Computed values

DFT (r2SCAN) run on MoW in #65, +1.6% biaxial strain in the (100) plane finished: average volume per atom = 16.2 Å³/atom
DFT-PBEsol run on BaMgS2 in R-3m finished: c13 = 40.49 GPa, c33 = 102.9 GPa, c44 = 34.80 GPa, ν_VRH = 0.301, longitudinal sound speed in the polycrystalline material = 4.883 km/s, S-wave velocity of the polycrystalline material = 2.607 km/s
MACE-MPA-0 (machine-learned potential) run on lead zirconate titanate 50/50 (Pb₂ZrTiO₆) in #38, +4.5% biaxial strain in the (001) plane, other dimensions held finished: ΔE vs. the undeformed cell = 48.75 meV per atom, mean biaxial stress (tension positive) = 10.89 GPa
DFT-PBEsol run on GaInSc₂Se₆ in #187 finished: average volume per atom = 25.2 Å³/atom
SCAN run on pseudobrookite-type magnesium dititanate (remark: doubtful) finished: m_e* = 1.89 mₑ
DFT-PBEsol run on Co₂GePd₂Si₃ in #6 finished: average distance from the Pd site to its 10 nearest neighbors = 2.631 Å
DFT (r2SCAN) run on S₄TiZr in #115 finished: theoretical electronic band gap = 0.50 eV
DFT-PBEsol run on HgMgTe₃Zn in #156, P3m1 order with 50% unlike pairs finished: crystal density = 5.850 g/cc, mean nearest-neighbor separation = 2.709 Å, cell parameter a = 8.948 Å, unit-cell edge length c = 11.02 Å
DFT (LDA) run on InGaAlP3 in P3m1, +2.25% biaxial strain in the (11-20) plane finished: theoretical electronic band gap = 0.79 eV
DFT-PBEsol run on AsGa₆P₂Sb₃ in #25 finished: Hill shear modulus = 37.58 GPa, VRH-averaged elastic modulus E = 94.11 GPa, ν_VRH = 0.252, Vickers hardness H_V from an empirical formula = 5.674 GPa, longitudinal sound speed in the polycrystalline material = 4.673 km/s, S-wave velocity of the polycrystalline material = 2.690 km/s
DFT (r2SCAN) run on GaAlB2N4 in Cm, -3% biaxial strain in the (100) plane finished: cell parameter a = 10.57 Å, unit-cell parameter b = 2.750 Å, unit-cell edge length c = 4.865 Å, crystal density = 4.563 g/cc, mean nearest-neighbor separation = 1.641 Å, d_min(Ga–first shell) = 1.829 Å
SCAN run on tungsten(VI) sulfide (WS₃) in #221, at 4 GPa (remark: doubtful: it includes the strain energy of another functional's geometry) finished: enthalpy with the P6/mmm phase taken as zero = -4.19 meV per atom
DFT-PBEsol run on CuMnSb in #119, +2.25% biaxial strain in the (110) plane finished: average volume per atom = 18.1 Å³/atom
DFT-PBEsol run on Li3FeN2 in Ibam, -0.5% uniaxial strain along [010] finished: cell parameter a = 4.755 Å, unit-cell parameter b = 9.352 Å, unit-cell edge length c = 4.614 Å, crystal density = 3.389 g/cc, mean nearest-neighbor separation = 1.972 Å, d_min(N–first shell) = 1.887 Å; vs expt.: Li3FeN2 (Ibam): a = 4.872, b = 9.677, c = 4.792 Å (powder, X-ray diffraction, on the paper's own axes)
EAM (force field) run on Al₁₀TaW in #149 finished: average volume per atom = 16.9 Å³/atom
DFT (LDA) run on MgCdTe2 in R3m finished: average volume per atom = 32.4 Å³/atom